DFT results

Ag6PAs in P-6m2 / PBE / energy of formation 0.13 eV/atom
MgGa2GeN4 in Pmm2, under biaxial strain of +1% in the (001) plane / PBEsol / lattice constant a 3.216 Å / lattice constant b 6.549 Å / lattice constant c 4.454 Å / density 5.176 g/cm³ / mean distance to the nearest neighbour 1.890 Å / shortest distance from N to its first shell of neighbours 1.841 Å
Al6Te7 in P21/m, on the lattice of Al6Se7 / r²SCAN / density of states within about 0.4 eV of the Fermi level 0.193 states/eV per atom
RuCo3Si8 in Cmmm, under an applied pressure of 2.5 GPa / PET-OMat-S (machine-learned potential) / volume 13.4 Å³/atom
cubic LaAlO3 in Pm-3m, +1.5% biaxial strain in the (111) plane / PBE / lattice constant a 3.849 Å / density 6.230 g/cm³ / mean distance to the nearest neighbour 2.080 Å / shortest distance from O to its first shell of neighbours 1.925 Å / longest distance from O to its first shell of neighbours 1.925 Å / strain normal to the (111) plane -0.693 %; vs lab value: unstrained LaAlO3 (E2_1 (perovskite type), Pm-3m): a = 3.79 Å; unstrained LaAlO3 (pseudocubic perovskite, R-3c): density 6.51 g/cm³ (single crystal, 298 K)
rock salt LaN / PBE / volume 18.7 Å³/atom; vs lab value: volume 18.62 Å³/atom (diffraction)
B2 MgAg in Pm-3m / LDA / energy of formation -0.27 eV/atom; vs lab value: formation enthalpy -37.6 kJ/mol (B2)
Co3Pt2Cu3 in P4mm, sheared by +5.4% between the [001] and [110] axes / LAK / calculated band gap 0.00 eV
Sn2ZrTiO6 in Amm2, under biaxial strain of -0.75% in the (001) plane / r²SCAN / energy relative to the unstrained cell 1.457 meV/atom / mean in-plane stress, positive in tension -2.054 GPa
KAgBrI in R3m, under an applied pressure of 1 GPa / LDA / calculated band gap 2.16 eV
Sr2TiZrSe6 in P4/mmm / MACE-MPA-0 (machine-learned potential) (remark: without LO-TO splitting) / top optical phonon 226 cm-1
Zn3As2 in P42/nmc / HSEsol / calculated smallest direct gap 0.543 eV; vs lab value: Zn3As2 (I41/acd): band gap 1.0 eV
ordered In0.5Ga0.5P in P3m1, under biaxial strain of +3% in the (0001) plane / PBE / lowest optical phonon at the zone centre (negative if imaginary) 49.34 cm⁻¹
ordered Ga0.625In0.375N in P3m1 / PET-OMat-S (machine-learned potential) / shear modulus (Hill average) 79.77 GPa / Young's modulus (Hill average) 201.6 GPa / elastic constant C11 252.0 GPa / elastic constant C12 88.50 GPa / elastic constant C13 75.74 GPa / elastic constant C33 299.0 GPa
AuHO2, sheet, -1.5% uniaxial strain along a shortest lattice vector / PBEsol / calculated band gap 1.41 eV
cubic perovskite PbZrO3 / MACE-MPA-0 (machine-learned potential) / energy relative to the Amm2 structure 50.36 meV/atom
Ge5Si9 in R3m / PBEsol / lattice constant a 3.894 Å / lattice constant c 66.75 Å / density 3.500 g/cm³ / mean distance to the nearest neighbour 2.373 Å
SnBi2Sb2Te7 in P-3m1, under an applied pressure of 1.5 GPa / HSE06@PBE (remark: doubtful: the step to a band edge, which was taken from another method's bands, may not hold here) / calculated smallest direct gap 0.223 eV
K2PtC2 in P-3m1, (0001) in-plane biaxial strain of +2%, no out-of-plane cell relaxation / PBE / energy relative to the unstrained cell 1.590 meV/atom / mean in-plane stress, positive in tension 1.003 GPa
NiRu2Al3 in P-3m1 / r²SCAN / density of states within about 0.2 eV of the Fermi level 0.224 states/eV per atom
MgCd2ZnS4 in P3m1 / r²SCAN / volume 23.2 Å³/atom
CdAl in R-3m / PBEsol / density of states within about 0.2 eV of the Fermi level 0.326 states/eV per atom
Li2Ca4ZnCd in R-3m, -3% biaxial strain in the (0001) plane / PBEsol / strain normal to the (0001) plane 1.953 %
SnPtS4 in P2/m / PBE+D3(BJ) / mean electron mass 0.48 m_e